DFT results

| Crystal | Space group | Case | Functional | Volume [Å³ per atom] | experiment |
|---|---|---|---|---|---|
| C10H10O4S2 | P-1 | external pressure of 4 GPa | rVV10 | 8.5 | C10H10O4S2 (P-1) at ambient pressure: volume = 10.29 Å³/atom (296 K, diffraction) |
| Hg4Mg3Se7 | R3m | R3m-ordered, unlike-pair fraction 43% | HSE06 | 28.1 | - |
| PbGe2Se3 | P21/m | - | PET-OMat-S (machine-learned potential) | 27.5 | - |
| C2H6Zn | P21/c | - | PET-MAD-S 1.6+D3(BJ) (machine-learned potential) | 9.5 | - |